Computed values

Al3ZnAsSe4 in P1, No. 1
functional: PET-MAD-S 1.6+D3(BJ) (machine-learned potential)
Hill shear modulus: 30.18 GPa
Hill-averaged Young's modulus: 74.46 GPa
Hill-averaged Poisson ratio: 0.234
longitudinal sound velocity v_l (polycrystalline): 4.538 km/s
polycrystalline transverse sound velocity: 2.676 km/s
elastic-constant Debye temperature T_D: 308.1 K

CdBi2O6 (cadmium bismuth oxide) in P-31m, No. 162
functional: HLE17
computed band gap: 0.35 eV

LuY2Mg3N3O3 in C2/m, No. 12
functional: DFT (r2SCAN)
bulk elastic modulus: 162 GPa

intermetallic Ca2V2Ni11Pd in I4/mmm, No. 139, at a pressure of 6 GPa
functional: DFT (r2SCAN)
length of lattice vector a: 5.186 Å
lattice parameter c: 14.43 Å
crystallographic density D_x: 7.991 g/cc
average nearest-neighbor distance: 2.477 Å
minimum distance from V to its nearest neighbors: 2.462 Å
longest V–neighbour distance in the first coordination sphere: 2.593 Å

C7H9N in Fdd2
functional: r2SCAN+D4
cell volume per atom: 9.1 Å^3/atom
expt.: volume 9.48 Å³/atom (120 K, diffraction)

Hg2MgS2Se in Cmc21, No. 36
functional: DFT-PBEsol
electron band mass: 0.07 m₀

Al7P6Sb in Cm, No. 8, at a pressure of 1 GPa
functional: DFT (r2SCAN)
harmonic mean of the directional hole effective masses: 0.356 m₀

TiWCo2Si4 (titanium tungsten cobalt silicide) in P2/m, No. 10
functional: PET-OMat-S (machine-learned potential)
Hill shear modulus: 79.04 GPa
Hill-averaged Young's modulus: 205.1 GPa
Hill-averaged Poisson ratio: 0.297
longitudinal sound velocity v_l (polycrystalline): 6.142 km/s
polycrystalline transverse sound velocity: 3.299 km/s
elastic-constant Debye temperature T_D: 464.0 K

In3AlP3As in Pmm2
functional: RS-DDH
computed smallest direct gap: 1.359 eV

intermetallic Sc3Cu4 in I4/mmm, No. 139, +1.6% isotropic strain within the (001) plane
functional: DFT (r2SCAN)
length of lattice vector a: 3.345 Å
lattice parameter c: 20.64 Å
crystallographic density D_x: 5.593 g/cc
average nearest-neighbor distance: 2.685 Å
minimum distance from Sc to its nearest neighbors: 2.680 Å
longest Sc–neighbour distance in the first coordination sphere: 2.751 Å

Sn3Ca2Sr2GeN4 in Pm, No. 6
functional: HISS
computed band gap: 0.00 eV

MgSc2ZrO in P4/mmm
functional: hybrid DFT (HSE06)
remark: doubtful: it includes the strain energy of another functional's geometry
formation energy from the elements: -1.20 eV per atom